Calculated properties

Crystal	Space group	System	Functional	Remark	Result	experimental value
Sr2FeNbO6	P4/mmm	-	r2SCAN	-	a-axis length 3.964 angstrom; lattice constant c 8.057 angstrom; ρ 5.508 g/cc; average nearest-neighbour interatomic distance 2.109 angstrom	-
LaAgO2	P6_3/mmc	under 20 GPa pressure	PBE	without LO-TO splitting	maximum zone-center phonon frequency (no LO-TO splitting) 723 cm^-1	-
C	Fd-3m	+1% biaxial strain in the (001) plane	CHGNet 0.3.0 (machine-learned potential)	-	V/N 5.8 Å³ per atom	unstrained C (Fd-3m): volume = 5.67 Å³/atom (323 K, diffraction)
Ga4AsBi3	Amm2	-	AM05	-	density of states N(E) averaged over approximately EF ± 0.2 eV 0.128 states/eV per atom	-
WMo3Ru12	Pmm2	-3% [001] uniaxial strain	PBEsol	doubtful	elastic strain energy 18.08 meV atom⁻¹	-
Mg2SnGeO6	Cm	(100) plane strained biaxially by -0.5%	PET-OMat-S (machine-learned potential)	-	elastic strain energy 0.353 meV atom⁻¹; average in-plane stress (tensile positive) -0.966 GPa	-
Sr2SnS4	Ama2	-2.4% biaxial strain in the (010) plane	PBEsol	-	V/N 25.5 Å³ per atom	unstrained Sr2SnS4 (Ama2): volume = 26.61 Å³/atom (diffraction)
cubic SrF2	-	(110) plane strained biaxially by +2%	HSE06@PBE	-	calculated lowest direct bandgap 9.001 eV	-
Mg4GeSiO8	C2/m	-	MACE-MPA-0 (machine-learned potential)	-	formation enthalpy -2.63 eV atom⁻¹	-
Ge3Si3N8	Pm	+1.5% uniaxial strain along [100]	PBEsol	doubtful	hole effective mass mh* harmonically averaged over directions 1.447 mₑ	-
AgGaTe2	C2/m	-	PBE	doubtful: it relaxed to a cell whose proportions differ from the given one's by over 8%	formation enthalpy -0.14 eV atom⁻¹	AgGaTe2 (I-42d): formation enthalpy = -140.2 kJ/mol
BiSbTe3	-	sheet	PBEsol	-	a-axis length 4.291 angstrom; lattice parameter b 7.442 angstrom; average nearest-neighbour interatomic distance 3.014 angstrom; thickness between the outermost atoms 7.440 angstrom	-
InGaS2	-	sheet, constrained to the InGaSe2 lattice	LDA	-	E_vac − E_CBM 4.96 eV	-
Hf3ScN4	Pm-3m	-	PBEsol	-	V/N 11.3 Å³ per atom	-
ScAlN2	P3m1	at 3 GPa	PET-OMat-S (machine-learned potential)	-	V/N 12.4 Å³ per atom	-
Ti4Fe2CN	P-3m1	-	SevenNet-0 (machine-learned potential)	-	lowest optical phonon frequency at Γ (imaginary shown as negative) 73.14 cm^-1	-
phenacite-type Ge3N4	-	-	PBEsol	-	calculated lowest direct bandgap 1.696 eV	-
BaAl2SnO6	R32	under 3 GPa pressure	PBE	-	calculated lowest direct bandgap 0.319 eV	-
InS	-	sheet	PBE	-	average nearest-neighbour interatomic distance 2.551 angstrom; thickness between the outermost atoms 5.183 angstrom; a-axis length 3.919 angstrom; mean distance between the sulfur site and the 3 closest atoms 2.551 angstrom	-
CoNiSb6	C2/m	(001) plane strained biaxially by +2%	PBE	-	elastic strain energy 8.425 meV atom⁻¹; average in-plane stress (tensile positive) 2.717 GPa	-
Zr4Ti2NbN7	R-3m	-	PBEsol	doubtful: it includes the strain energy of another functional's geometry	formation enthalpy -1.88 eV atom⁻¹	-
HfZrTiN3	P3m1	(0001) plane strained biaxially by -1.6%	WC	-	calculated electronic band gap 0.00 eV	-
W2MoReTe8	Pm	(001) plane strained biaxially by +0.8%	PBE	-	density of states N(E) averaged over approximately EF ± 0.4 eV 0.395 states/eV per atom	-
PtCu5	P2/m	-	LDA	-	density of states N(E) averaged over approximately EF ± 0.2 eV 0.320 states/eV per atom	-
MnFe3Pt2Pd2	Pmmm	+2.4% [100] uniaxial strain	PBEsol	-	V/N 13.5 Å³ per atom	-
perovskite BaSnO3	-	P4mm before relaxation	PW91	doubtful: it includes the strain energy of another functional's geometry	relative energy E_rel (reference: Pm-3m structure) -0.02 meV atom⁻¹	-
SnSi3	P-4m2	+2% (110) biaxial strain, out-of-plane dimension fixed	SevenNet-0 (machine-learned potential)	without LO-TO splitting	maximum zone-center phonon frequency (no LO-TO splitting) 398 cm^-1	-
chalcopyrite MgSiAs2	I-42d	-	PW91	-	calculated lowest direct bandgap 1.269 eV	band gap = 1.83 eV
tetragonal BaFe2As2	-	+1.6% [001] uniaxial strain	PET-OMat-S (machine-learned potential)	-	V/N 20.3 Å³ per atom	unstrained BaFe2As2 (I4/mmm): volume = 20.43 Å³/atom (293 K, diffraction)
SiGeO4	P-421m	-	SevenNet-0 (machine-learned potential)	-	V/N 8.8 Å³ per atom	-
hcp Y	-	-	PBE	without LO-TO splitting	maximum zone-center phonon frequency (no LO-TO splitting) 152 cm^-1	-
LiGaSSe	I2_12_12_1	-	PBEsol	-	calculated electronic band gap 2.48 eV	-